trinickel silicide (Pm-3m, no. 221), (111) in-plane biaxial strain of +3.6% by GGA-PBE => volume 11.3 Å³/atom
O2 Sc2 Se1 (I4/mmm, no. 139) by RPBE => electron effective mass 3.04 m_e
LiCu2 (P-3m1) by GGA-PBE => volume 12.6 Å³/atom
Ba1 O9 Pb2 Ti3 (Cmmm, no. 65) by GGA-PBEsol => volume 12.3 Å³/atom
magnesium metavanadate (Fm-3m, no. 225) by GGA-PBE => volume 11.3 Å³/atom [experimental value: MgV2O6 (C2/m): volume 11.28 Å³/atom (diffraction)]
C1 Ge2 Te6 (C222, no. 21) by GGA-PBE => density 4.191 g/cm³, mean distance to the nearest neighbour 2.425 Å, lattice constant a 7.062 Å, lattice constant b 13.63 Å, lattice constant c 7.596 Å, mean distance from the Te site to its first shell of neighbours 2.449 Å
Hf7 Si8 Ta1 (Pmmm, no. 47) by PET-OMAD-S (machine-learned potential) => lowest optical phonon at the zone centre (negative if imaginary) -41.53 cm⁻¹
Mo3 S1 Se7 W1, 2D form by GGA-PBE => hole mass (harmonic mean over directions) 0.581 m_e
tantalum arsenide (I4$_{1}$md, no. 109) by BLYP => shear modulus (Hill average) 76.07 GPa, Young's modulus (Hill average) 195.2 GPa, elastic constant C11 246.1 GPa, elastic constant C12 126.4 GPa, elastic constant C13 103.1 GPa, elastic constant C33 204.3 GPa
Cd1 Hg1 S1 Te1 (P3m1, no. 156), (0001) in-plane biaxial strain of -2% by PW91 => volume 30.7 Å³/atom
C1 K2 Pb2 S1 (P3m1, no. 156) by r²SCAN => density of states within about 0.2 eV of the Fermi level 0.837 states/eV per atom
Ba2 Hg1 Mn1 S4 (P4/mmm, no. 123) by revPBE => magnetic moment 0.53 μB/atom